First-principles data

Task: estimate the r2SCAN result for orthorhombic MnMoN2 (Pbcm).
Answer: max. atomic moment 3.81 μB, saturation magnetisation μ_0M_s 0.00 T and energetic preference for ferromagnetism over the lowest-lying alternative ordering -307 meV per magnetic atom

Task: estimate the r2SCAN result for MgPtP (Pnma) (no spin).
Answer: V/N 16 Å3/atom

Task: estimate the r2SCAN result for the (201) tetragonal Ge2LiSr2 surface (P4/mbm) (remark: on (201), N next to Li and Sr, H to Ge).
Answer: energy of dissociatively adsorbed NH3 with adjacent fragments, using the r²SCAN functional -1.36 eV

Q: What does r2SCAN give for triclinic BiO11Sr2V3 (P-1) (remark: with a line 84% as strong at 961 cm⁻¹)?
A: The wavenumber of the most intense Raman band in the region above 50 cm⁻¹ is 917 cm^-1.

Task: estimate the r²SCAN, for its lowest face result for tetragonal MoNTa (P4/nmm).
Answer: specific surface energy 1.43 J m⁻² and work function 2.68 eV

Q: What does r²SCAN+rVV10 give for cubic BHf4N3 (Pm-3m)?
A: The net magnetic moment μ is 0.0 μ_B/atom.

Q: What does G0W0 with the Wannier-Mott model (from r²SCAN) give for tetragonal indium sulphide (remark: with the binding by the Wannier-Mott model)?
A: The calculated optical bandgap at the G0W0/BSE level is 2.01 eV.
Measurements on In2S3 (I41/amd) find a band gap of 2.1 eV.

Task: estimate the r²SCANh result for tetragonal GaO32Ti15 (P-4m2).
Answer: net magnetic moment μ 0.0 μ_B/atom

Task: estimate the r²SCAN+U+rVV10 result for the (110) B-site ordered inverse spinel NFO surface (P4_122) (remark: may be polar).
Answer: surface energy per unit area 1.9 J m⁻²

Q: What does r2SCAN give for the (101) surface of Ni4CuZn3 (I4/mmm) (no spin)?
A: The surface energy per unit area is 1.8 J m⁻².

Q: What does r²SCAN+D4 give for trigonal GaITb (P-3m1)?
A: The interlayer slip barrier per unit area is 0.90 meV/Å² and the sliding energy barrier (higher value if there are two interlayer gaps) is 0.90 meV/Å².

Task: estimate the r²SCAN+rVV10 result for monoclinic Se8TlV5 (Cm).
Answer: V/N 21 Å3/atom
When Se8TlV5 (C2/m) is measured, the volume is 19.62 Å³/atom (diffraction).

Q: What does r2SCAN give for tetragonal Mo3Nb4W2 (I4/mmm)?
A: The bulk modulus is 239 GPa.

Q: What does r²SCAN+rVV10 give for the (21-31) rhombohedral O6Y3Zr surface (R-3) (remark: may be polar)?
A: The surface energy per unit area is 1.3 J m⁻².

Q: What does r2SCAN give for hexagonal Sn6V6Y (P6/mmm)?
A: The net magnetic moment μ is 0.0 μ_B/atom.

Q: What does PBEsol, at 300 K with vibrations give for CrB-type GaSc?
A: The vibrationally corrected PBEsol equilibrium volume at 300 K is 19.60 Å3/atom.
In experiments on GaSc (Cmcm), the volume is 19.98 Å³/atom (diffraction).

Q: What does r2SCAN give for rhombohedral BaCa18O27Sr8 (R-3m)?
A: The modulus of rigidity is 70 GPa and the E-modulus is 172 GPa.

Task: estimate the r2SCAN result for the (0001) trigonal In4NTi2 surface (P-3m1).
Answer: surface energy per unit area 0.2 J m⁻²

Task: estimate the TDDFT on the F centre (PBE0, in an embedded cluster) result for MgTe (F-43m).
Answer: TDDFT mean energy of the F-centre absorption band 2.11 eV, lowest F-center absorption energy (TDDFT) 2.11 eV and splitting of the F-center band components at the TD-DFT level 0.00 eV

Task: estimate the r2SCAN result for tetragonal La2OSc2Si2 (I4/mmm).
Answer: ρ_calc 4.82 g/cm³, decomposition energy ΔE_d (compound minus competing phases) -80 meV per atom, cohesive energy 5.58 eV atom⁻¹ and N(E_F) 0.41 per eV per atom

Task: estimate the r²SCANh result for monoclinic Cu16PbS8Se16Si7 (Pm).
Answer: net magnetic moment μ 0.0 μ_B/atom

Task: estimate the r2SCAN result for tetragonal Al4Ce2Ge2Ni (I4/mmm).
Answer: V/N 19 Å3/atom

Task: estimate the r2SCAN result for the (331) cubic Tc2VZr surface (Fm-3m).
Answer: surface energy per unit area 2.7 J m⁻²

Task: estimate the r2SCAN result for orthorhombic N2SiTi4 (Cmcm).
Answer: V/N 12 Å3/atom

Task: estimate the r2SCAN result for rhombohedral CuRh3Sr2 (R-3m).
Answer: V/N 19 Å3/atom

Q: What does HSE06 give for m-lanthanum vanadate?
A: The calculated min. direct gap is 5.25 eV.

Task: estimate the r2SCAN result for monoclinic Au2Pd8Te (C2/m).
Answer: V/N 16 Å3/atom

Q: What does HSE06 give for cubic cesium hexachlorotitanate (Fm-3m)?
A: The calculated min. direct gap is 3.59 eV and the calculated E_g (with SOC) is 3.55 eV.
When Cs2TiCl6 (Fm-3m) is measured, the optical gap is 2.54 eV (film, optical absorption onset).

Q: What does r²SCAN+rVV10 give for orthorhombic Cs2Se4W (Pnma)?
A: The calculated E_g is 1.8 eV.

Task: estimate the HSE06 result for AgCdZnGaS4 (I-4).
Answer: calculated min. direct gap 2.39 eV

Task: estimate the HSE06 result for full-Heusler HfNi2Sn (Fm-3m).
Answer: calculated E_g 0.0 eV
In the lab, it shows a band gap of 0 eV (Heusler, a metal, no gap).

Q: What does r²SCAN+rVV10 give for hexagonal HSe2V (P6_3/mmc)?
A: The V/N is 15 Å3/atom.